Calculated properties

crystal; symmetry; case; expt.; theory; remark; result
orthorhombic BaSrZr2O6; Amm2; -; -; HSE06; doubtful: it includes the strain energy of another functional's geometry; energy relative to the Pmm2 ordering -3.355 meV per atom
tetragonal Pb2SnTiO6; P4mm; +2% biaxial strain in the (001) plane; -; r2SCAN; -; "E_strain 7.848 meV per atom; mean biaxial stress (tension positive) 4.766 GPa"
Au3Cu5O4; C2; -; -; r2SCAN; -; CBM effective mass 1.14 m0
tetragonal Ba2FeNbO6; P4/mmm; +0.75% biaxial strain in the (001) plane; -; PBEsol; -; ε⊥ (normal to the (001) plane) -0.742 %
orthorhombic Fe2PtPd; Cmmm; -; -; r2SCAN; -; total magnetic moment per atom 1.74 μ_B/atom
Na4NiPdAs4; C2/m; -; -; PET-OMat-S (machine-learned potential); -; atomic volume 22.2 Å³/atom
pyrite-type PtSb2; Pa-3; -; formation enthalpy -0.5514 eV/atom (powder, high-temperature direct synthesis calorimetry); SevenNet-l3i5 (machine-learned potential); -; formation energy from the elements -0.49 eV per atom
monoclinic W4S3Se4Te; Cm; +1.6% uniaxial strain along [010]; -; r2SCAN+D3(BJ); -; "maximum first-shell Te–neighbour separation r_max 2.704 angstrom; strain averaged over the two transverse directions -0.291 %"